Compound, Space group, System, experiment, Functional, Remark, Result
MnB2, C2/m, -, MnB2 (P6/mmm): volume 7.93 Å³/atom (diffraction), r²SCAN, -, volume 7.5 Å³ per atom
chalcopyrite BeGeN2, -, -, -, r²SCAN+SOC, -, mean electron mass 0.37 electron masses
ZrTeS4, #12, "nanosheet, 1 layer", -, GLLB-SC, doubtful, mean electron mass 0.32 electron masses
Sn4SO7, R3, -, -, PBEsol, doubtful: the gap is so narrow that the bands may be crossed or inverted, theoretical band gap 0.14 eV
MgZnGaPN4, #7, -, -, r²SCAN, -, volume 10.8 Å³ per atom
ilmenite-type calcium stannate, -, "Si_{Sn} defect, 1 in 8", "undoped CaSnO3 (R-3): band gap 4.4 eV (powder, optical absorption)", PBEsol, -, theoretical widest gap near the Fermi level 2.984 eV; theoretical gap between filled and empty levels 2.984 eV
V3Cr5, #65, "Nb_{V} defect (site 1 of 2), 1 in 12", -, PBEsol, -, density of states within about 0.4 eV of the Fermi level 0.754 states/eV per atom
HgP2, #96, "(100) surface plane, 7.9 Å film", -, HSE06, -, electron affinity 4.65 eV
LaScRhSi2, I-4m2, -, -, HISS, -, density of states within about 0.2 eV of the Fermi level 0.371 states/eV per atom
TiCr2Pt9, P4/mmm, -, -, r²SCAN, -, density of states within about 0.4 eV of the Fermi level 0.848 states/eV per atom; spin polarisation near the Fermi level 44.37 %; largest spin moment on one atom 3.274 μB
Pt8Au, Immm, -, -, r²SCAN, -, energy of formation 0.02 eV per atom
LiTiTe2, #164, -, -, BEEF-vdW, -, net moment 0.25 μB per atom
Sc4Pd2Al, #166, -, -, PET-OMat-S (machine-learned potential), -, lowest optical phonon at the zone centre (negative if imaginary) 77.90 cm⁻¹
Ca4MgGa3, #123, "neutral v_{Ga} defect (site 2 of 3), 32-atom cell", -, r²SCAN, -, mean outward shift of the defect site's first shell of neighbours 0.044 Å; largest shift of a host atom 0.088 Å
Mn3Ni2, #123, -, -, r²SCAN, -, density of states within about 0.2 eV of the Fermi level 0.488 states/eV per atom; spin polarisation near the Fermi level -35.65 %; largest spin moment on one atom 3.833 μB
PtAu4Ag, Cmmm, "neutral Au-on-Pt antisite, 36-atom cell", -, HSE06, -, density of states within about 0.4 eV of the Fermi level 0.227 states/eV per atom